Calculated properties

## Bi2Rh [I4/mcm, No. 140]
PBE results
volume: 23.8 Å³/atom
expt.: Bi2Rh (P21/c): volume 24.14 Å³/atom (diffraction)

## H2O4RbTa [P31m, No. 157]
PBEsol results
volume: 11.9 Å³/atom

## HfReSi [P-62m, No. 189]
rev-vdW-DF2 results
volume: 15.7 Å³/atom

## alpha-TiNI [Pmmn]
HSE06+D3 results
volume: 19.7 Å³/atom
expt.: volume 20.68 Å³/atom (diffraction)

## DyGa3Pt2 [P6/mmm, No. 191]
r2SCAN results
volume: 17.4 Å³/atom

## BiClO2Sr [P4/mmm, No. 123]
r²SCAN+rVV10 results
volume: 19.6 Å³/atom

## ClCsI2 [Pnma, No. 62]
r²SCAN+rVV10 results
volume: 40.6 Å³/atom

## La2C2H [C2/c]
r2SCAN results
volume: 19.1 Å³/atom

## SiO2 (silica) [I4/m, No. 87]
r²SCAN+rVV10 results
volume: 14.7 Å³/atom
expt.: SiO2 (P3121): volume 12.58 Å³/atom (diffraction)

## Cl4PbSr [Pmn21, No. 31]
r²SCAN+rVV10 results
volume: 25.6 Å³/atom

## Ba2O6PtTi [Fm-3m, No. 225]
HSE06 results
volume: 12.7 Å³/atom

## Cl2NbSe2Ta [Pmn21, No. 31]
optB86b-vdW results
volume: 20.8 Å³/atom

## GeO4Sn [P2/c, No. 13]
r2SCAN results
volume: 10.4 Å³/atom

## RbZn4Sb3 [P4/mmm]
r²SCAN+rVV10 results
volume: 26.4 Å³/atom

## BeC2K2O6 [C2, No. 5]
r2SCAN results
volume: 13.9 Å³/atom

## AlGeSe [R-3m, No. 166]
vdW-DF-cx results
volume: 24.2 Å³/atom

## Cs2GeMgSe4 [I-42m, No. 121]
r²SCAN+rVV10 results
volume: 31.3 Å³/atom

## MgNa5SbSn [Pmmn, No. 59]
r²SCAN+rVV10 results
volume: 28.1 Å³/atom

## IInTe [Cmc21, No. 36]
HSE06+D3 results
volume: 36.1 Å³/atom
expt.: IInTe (P21/c): volume 38.96 Å³/atom (diffraction)

## AsBaCa [I4/mmm, No. 139]
r²SCAN+rVV10 results
volume: 32.0 Å³/atom

## H4NS2Sb [C2/c, No. 15]
r²SCAN+rVV10 results
volume: 15.3 Å³/atom

## Be2In2Te5 [C2, No. 5]
r2SCAN results
volume: 30.4 Å³/atom

## GeN2Sr [R-3m, No. 166]
r²SCAN+rVV10 results
volume: 12.4 Å³/atom

## monoclinic silicon arsenide
r²SCAN+rVV10 results
volume: 22.9 Å³/atom